Calculated properties

Al2NP (space group R3m), -0.8% biaxial strain parallel to (0001) | vdW-DF-C09 | volume: 15 Å^3/atom
wurtzite ZnO (space group P6_3mc), -1% biaxial strain parallel to (0001) | RPBE | volume: 13 Å^3/atom [measured: unstrained ZnO (P63mc): volume 11.90 Å³/atom (293 K, diffraction)]
rock-salt ScS, ε_[110] = +1.5%, uniaxial | DFT (PBEsol) | volume: 17 Å^3/atom [measured: unstrained ScS (Fm-3m): volume 17.23 Å³/atom (diffraction)]
rock-salt BaTe (space group Fm-3m), +2% biaxial strain in the (110) plane | DFT (PBEsol) | volume: 43 Å^3/atom [measured: unstrained BaTe (Fm-3m): volume 42.62 Å³/atom (diffraction)]
ordered ZnS0.5Se0.5 (space group P-4m2) | r2SCAN+rVV10 | volume: 21 Å^3/atom
CaZn2P2 (space group P-3m1) | DFT (PBE) | volume: 19 Å^3/atom [measured: volume 19.31 Å³/atom (diffraction)]
rock-salt BaSe, ε_[110] = -0.5%, uniaxial | PET-MAD-S 1.6 (machine-learned potential) | volume: 36 Å^3/atom [measured: unstrained BaSe (Fm-3m): volume 35.94 Å³/atom (diffraction)]
galena (PbS), external pressure of 2 GPa | DFT (PBEsol) | volume: 25 Å^3/atom [measured: PbS (Fm-3m) at ambient pressure: volume 25.98 Å³/atom (200 K, diffraction)]